r2SCAN+rVV10 run on Fe3Rh2Sn in P-3m1 finished: magnetic moment per atom = 1.70 μ_B/atom
r2SCAN+rVV10 run on orthorhombic BaIn₂Se₄ in Pnma finished: magnetic moment per atom = 0.00 μ_B/atom
r2SCAN+rVV10 with independent particles and HSE06's gap, where absorption reaches 1 per μm run on monoclinic BaAs₂ in P2₁/c (remark: by direct transitions alone, 0.40 eV above the indirect gap) finished: photon energy at which the absorption coefficient reaches 1 μm⁻¹ = 1.31 eV
r2SCAN meta-GGA run on tetragonal BaZn₂Si₂ in I4/mmm finished: density = 5.27 g/cm3, decomposition energy (negative if stable) = -15 meV atom⁻¹, energy of cohesion = 3.22 eV/atom, electronic density of states at the Fermi level N(EF) = 0.17 per eV per atom
r2SCAN meta-GGA run on Al2Si3C3N2 in R3m finished: magnetic moment per atom = 0.00 μ_B/atom
r2SCAN, of the electrons alone, at long wavelengths run on RhTaO4 in P-421m finished: double refraction = 0.061, refr. index = 2.755
HSE06 hybrid DFT run on BeH2 in I-42d finished: calculated band gap Eg = 5.86 eV
r2SCAN+rVV10 run on In2Se3 in R3m finished: ΔEf = -0.68 eV/atom; vs measured: formation enthalpy = -275.8 kJ/mol (recommended value from an assessment of experiments)
r2SCAN meta-GGA run on rock-salt strontium telluride finished: me* = 0.37 m_0
HSE06 hybrid DFT run on monoclinic BaGeP₂S₆ in P2₁ finished: calculated minimum direct energy gap = 3.53 eV
r2SCAN+rVV10 run on tetragonal LiInSnTe₄ in I4̄ finished: density = 5.22 g/cm3, decomposition energy (negative if stable) = 37 meV atom⁻¹, energy of cohesion = 3.01 eV/atom
r2SCAN+rVV10 run on tetragonal KAuSe₂ in P4/mbm finished: calculated band gap Eg = 0.96 eV
r2SCAN meta-GGA run on Li2PoO3 in C2/c finished: optical dielectric constant = 5.62, frequency of the lowest-lying optical mode = -134 1/cm, highest optical phonon frequency for q → 0 including the nonanalytic term = 652 1/cm
DFT (PBEsol) run on tetragonal Tb₂ZnSb₄ in P4̄m2 finished: average linear CTE at 300 K from full quasi-harmonic PBEsol calculations = 13.6 ppm/°C, proportion of the expansion from γ > 0 modes offset by γ < 0 modes at 300 K in PBEsol = 0.0 %
r2SCAN meta-GGA run on Mg4In3N in P-3m1 finished: phonon contribution to the resistivity at T = 300 K along the best-conducting axis = 12.74 μΩ-cm, maximum-to-minimum directional resistivity ratio = 10.52, r2SCAN electron-phonon resistivity at 77 K in the Ziman approximation = 3.72 μΩ-cm, r2SCAN phonon-limited TCR at 300 K = 0.349 % per K, Drude relaxation time at 300 K (r2SCAN) = 8.6 fs, plasma energy ħω_p (r2SCAN) = 5.58 eV
r2SCAN meta-GGA run on orthorhombic CsBi₂ClF₆ in Imm2 finished: optical dielectric constant = 3.06